Computed values

At the r2SCAN level, Nd2Zn5Ge4 (#38) (remark: 4f levels left out) shows a theoretical band gap of 0.0 eV.
According to HSE06, MgIn2SnP4 (I-42m) has a theoretical band gap of 1.8 eV.
At the r2SCAN level, Zn2ScAlO5 (P63/mmc) shows a theoretical band gap of 3.3 eV.
According to r2SCAN, V5B6 (#65) has a theoretical band gap of 0.0 eV.
According to PBEsol, ScSiS (#156) has a theoretical band gap of 0.0 eV.
At the r2SCAN level, Sc4Nb4C3N5 (#166) shows a theoretical band gap of 0.0 eV.
According to HSE06, orthorhombic molybdic oxide has a theoretical band gap of 3.3 eV. In the lab, it shows a band gap of 3.2 eV (orthorhombic alpha-MoO3).
At the r²SCAN+rVV10 level, CsPbCu4Br7 (F-43m) shows a theoretical band gap of 2.0 eV.
At the DD-r²SCANH with spin-orbit coupling level, Na4Al2TaNbO10 (Pm) shows a theoretical band gap of 5.1 eV.
At the HSE06 level, GdAu3O6 (#147) shows a theoretical band gap of 3.3 eV.
At the r²SCAN+rVV10 level, WO2 (Pbcn) shows a theoretical band gap of 0.0 eV.
According to DD-RSH-CAM, ScAl3N4 (#38) has a theoretical band gap of 4.9 eV.
At the r²SCAN+rVV10 level, HfSe2S (#11) shows a theoretical band gap of 0.6 eV.
According to r²SCAN+rVV10, BaCuSbH (#129) has a theoretical band gap of 0.0 eV.
At the HSE06 level, Re3Ru2OsB9 (#189) shows a theoretical band gap of 0.0 eV.
According to r2SCAN, Ir4ZnAl3 (#229) has a theoretical band gap of 0.0 eV.